In the lab, Th5Sn4 (P63/mcm) shows a volume of 28.83 Å³/atom (diffraction). Th₅Sn₄ (P6₃/mcm) was studied in DFT (r2SCAN), where its volume equals 29.9 Å³ per atom.
HfCo4Sn (F-43m) was studied in DFT (r2SCAN), where its colour CIELAB (L*) equals 82, its colour CIELAB (a*) equals 0.00, its colour CIELAB (b*) equals 5 and its colour CIELAB (C*) equals 5.
Within r²SCAN+U, Y₃FeO₆ (Cmc2₁) is found to have a bulk over shear modulus of 2.25, a longitudinal sound speed of 6.73 km/s, a transverse sound speed of 3.56 km/s, a mean sound speed of 3.97 km/s, a Debye temperature of 499 K and a minimum lattice thermal conductivity of 1.4 W/(m K).
ordered V₂In₀.₅Al₀.₅ (P4/mmm) was studied in DFT (r2SCAN), where its permittivity at 633 nm (ε1) equals 13 and its permittivity at 633 nm (ε2) equals 24.
Within DFT (r2SCAN), CaB2C6 (Fmm2) is found to have an electron effective mass of 0.33 electron masses.
Within r²SCAN+U, NiAlTeO₆ (P4₂nm) is found to have a mean Bader charge (Ni) of 1.54 e, a mean Bader charge (Al) of 2.60 e, a mean Bader charge (Te) of 3.47 e and a mean Bader charge (O) of -1.27 e.
Within DFT (r2SCAN), ordered NiGe₀.₅Si₀.₅ (Pmc2₁) is found to have a formation energy of -0.35 eV per atom.
Within DFT (r2SCAN), Zr4Ir7Si6 (Im-3m) is found to have a states at Fermi level with spin-orbit coupling of 0.22 per eV per atom and a cohesive energy with spin-orbit coupling of 6.65 eV/atom.
Bi₂CuO₃(SO₄) (C2/c) was studied in hybrid DFT (HSE06), where its calculated least direct gap equals 3.92 eV and its calculated band gap with spin-orbit coupling equals 3.84 eV.
La₂FeRhSi₂ (P4̄m2) was studied in DFT (r2SCAN), where its field gradient Vzz (La) equals 1.28 ×10²¹ V/m², its field gradient's asymmetry (La) equals 0.95, its quadrupole coupling size (La) equals 6.36 MHz, its highest NQR line (La) equals 1.23 MHz, its field gradient Vzz (Fe) equals 2.97 ×10²¹ V/m² and its field gradient's asymmetry (Fe) equals 0.00.
Ca2Pd2Ga (Immm) was studied in DFT (r2SCAN), where its permittivity at 633 nm (ε1) equals -5.6 and its permittivity at 633 nm (ε2) equals 8.5.
NaRaTaSe₄ (P2₁/m) was studied in r²SCAN+rVV10, where its mean Bader charge (Na) equals 0.88 e, its mean Bader charge (Ra) equals 1.53 e, its mean Bader charge (Ta) equals 1.81 e and its mean Bader charge (Se) equals -1.06 e.
Zr₂PdAs₂ (P6₃/mmc) was studied in DFT (r2SCAN), where its mean Bader basin volume (Zr) equals 14.9 Å³, its mean Bader basin volume (Pd) equals 18.0 Å³ and its mean Bader basin volume (As) equals 23.3 Å³.
Within DFT (r2SCAN), Mg₃Pt₂Sn₂ (P6₃/mmc) is found to have a calculated band gap with spin-orbit coupling of 0.00 eV.
Within DFT (r2SCAN), NaNb3Te4O16 (P21/m) is found to have a hole mass (along a) of 1.8 m_e, a hole mass (along b) of 5.1 m_e and a hole mass (normal to the ab plane) of 7.4 m_e.
Tl₂ZnSnTe₄ (I4̄2m) was studied in r²SCAN+rVV10, where its energy above hull equals 0.0 meV/atom, its cohesive energy equals 2.86 eV/atom, its density equals 7.26 g/cm³ and its formation energy with spin-orbit coupling equals -0.335 eV/atom.